Within hybrid DFT (HSE06), Ti4Ir2Ru [P-1] is found to have a calculated bandgap energy of 0.0 eV.
Ni-site Pt (Pt_Ni) (next to 4 Ni and 8 Zn) in FeNi4Zn3 [P4/mmm] (with 25% platinum) was studied in DFT (PBEsol), where its mean density of states in a window of roughly ±0.4 eV centred on E_F equals 0.555 states/eV per atom, its spin polarization near E_F equals -37.80 %, its M_tot per cell equals 3.559 Bohr magnetons and its maximum local spin moment equals 2.770 Bohr magnetons.
The (010) facet of BaIn2Ga [Amm2] (d_slab = 7.6 Å) was studied in r2SCAN+SOC, where its work function equals 3.5 eV.
RuIr2Co [P4/mmm] was studied in DFT (r2SCAN) (remark: doubtful), where its cell volume per atom equals 13 Å³/atom.
Ag7AuAl2Sb [Cm] was studied in HSE12s, where its mean density of states in a window of roughly ±0.4 eV centred on E_F equals 0.251 states/eV per atom.
The (001) facet of Rb2MoO2S2 [C2/c] (d_slab = 12.7 Å) was studied in DFT (r2SCAN), where its surface energy equals 0.2 J/m^2.
Within AM05, a neutral Ag antisite on the Ga site (Ag_Ga) in ordered AgGa0.5Al0.5Se2 [I-4] (32-atom supercell, referenced to the pure elements) (remark: doubtful: it includes the strain energy of another functional's geometry) is found to have a formation energy of 2.4 eV.
Within DFT (PBEsol), the (100) surface of InMnF3 [Ama2] (6.1 Å film) (remark: not the ground state) is found to have a surface energy of 0.2 J/m^2.
Co5NiB2 [C2] was studied in DFT (PBEsol), where its mean density of states in a window of roughly ±0.4 eV centred on E_F equals 1.075 states/eV per atom, its spin polarization near E_F equals -48.75 % and its maximum local spin moment equals 1.317 Bohr magnetons.
Within DFT (r2SCAN), TiBi2 [Fddd] is found to have a lattice parameter a of 5.796 Å, a unit-cell parameter b of 10.24 Å, a c-axis length of 19.65 Å, a ρ of 10.61 g cm⁻³, a mean nearest-neighbor separation of 2.981 Å and a separation of the closest pair of atoms of 2.942 Å. As measured, it has a = 5.765, b = 10.316, c = 19.488 Å (single crystal, 298 K, single-crystal X-ray diffraction, on the paper's own axes).
Within DFT (r2SCAN), Zn-site Ga (Ga_Zn) in Ba4ZnIn2 [I4/mmm] (1 in every 4 substituted) is found to have a lattice parameter a of 8.461 Å, a c-axis length of 8.279 Å, a mean dopant–neighbour distance over the 8 closest atoms of 3.603 Å and a per-atom volume change ΔV/V_0 of -0.045 %.
Y6SiS5 [C2/m] was studied in PET-OMat-S (machine-learned potential), where its formation energy from the elements equals -1.9 eV atom⁻¹.
Within DFT (r2SCAN), a neutral Ga antisite on the As site (Ga_As) (site 2 of 4) in ordered In0.6Ga0.4P0.2As0.8 [Cm] (30-atom supercell, referenced to the pure elements) (remark: doubtful) is found to have a formation energy of 2.2 eV.
Sb substituting for V in MoVSe2Te2 [P-6m2] (1 in 4) was studied in PBEsol+DMFT, where its maximum dynamically screened moment of a d shell in the paramagnetic state equals 0.837 Bohr magnetons and its max. instantaneous d moment equals 1.986 Bohr magnetons.
Within rMS-RPBEl, HfZr3Se4Te4 [Cm] is found to have a mean density of states in a window of roughly ±0.4 eV centred on E_F of 0.204 states/eV per atom.
Within DFT (PBEsol), a (110) film of Ta3MnRu2 (thickness ~9 Å, Fe replacing the outermost Mn atoms) is found to have a work function of 4.7 eV.